Simulation summary

With LDA, we obtain for a neutral O interstitial in HfTi2O6 in Cm (36-atom cell, from the pure elements) (remark: doubtful: it includes the strain energy of another functional's geometry) a formation energy of 0.8 eV.

Calculations on an As-for-S substitution (site 3 of 5) in S₁₀Ti₄Zr in No. 164 (substituted fraction x = 1/30) with rVV10 yield a density of states within about 0.4 eV of the Fermi level of 0.308 states/eV per atom.

Calculations on Co₅V in No. 65 with MACE-MPA-0 (machine-learned potential) yield a shear modulus (Hill average) of 110.8 GPa, a Young's modulus (Hill average) of 283.7 GPa, a Poisson's ratio (Hill average) of 0.280, a longitudinal speed of sound in a polycrystal of 6.451 km/s, a transverse speed of sound in a polycrystal of 3.566 km/s and an elastic Debye temperature of 532.3 K.

With PBEsol, we obtain for a neutral Co vacancy (site 6 of 7) in Co₁₃V₃ in No. 38 (32-site supercell) (remark: doubtful) a density of states within about 0.4 eV of the Fermi level of 1.299 states/eV per atom, a spin polarisation near the Fermi level of -26.77 %, a net spin moment of the cell of 19.56 μB and a largest spin moment on one atom of 1.426 μB.

As measured, SnS2 (P-3m1) has a = 3.65, c = 5.9 Å (1T layered). Calculations on 2H-SnS2 in P-3m1 with r2SCAN+rVV10 yield a lattice constant a of 3.661 Å and a lattice constant c of 5.965 Å.

Calculations on a (1 0 1) slab of Au₄Nb in No. 139 (8.6 Å thick film) with SOGGA (remark: doubtful: it includes the strain energy of another functional's geometry) yield a surface energy of 1.7 J/m2.

With HSE06, we obtain for a Re-for-Zr substitution in t-O₂Zr (substituted fraction x = 1/16) a lattice constant a of 3.582 Å, a lattice constant c of 5.160 Å, a mean distance from the doped site to its 4 nearest neighbours of 1.990 Å and a change in volume per atom of -1.155 %.

Calculations on Nb₂O₁₅Sr₅V₂ in No. 156 with HSE06 yield a formation energy of -2.9 eV/atom.

Calculations on Al₃Pt₂ in No. 164 with rMS-RPBEl yield a density of states within about 0.2 eV of the Fermi level of 0.173 states/eV per atom.

With PBEsol+D3(BJ), we obtain for a (1 0 0) slab of CsH₂I in No. 59 (10.8 Å thick film) a calculated smallest direct gap of 4.297 eV.

With MACE-MPA-0 (machine-learned potential), we obtain for a neutral Ni vacancy (next to 5 Si and 3 V) in VNi2Si3 in R3m (24-atom cell, from the pure elements) a formation energy of 1.1 eV.

With r²SCAN, we obtain for a Ga-for-Cu substitution (site 1 of 2) in kesterite Cu₂Se₄SnZn (substituted fraction x = 1/8) (remark: doubtful) a substitution energy of 0.7 eV.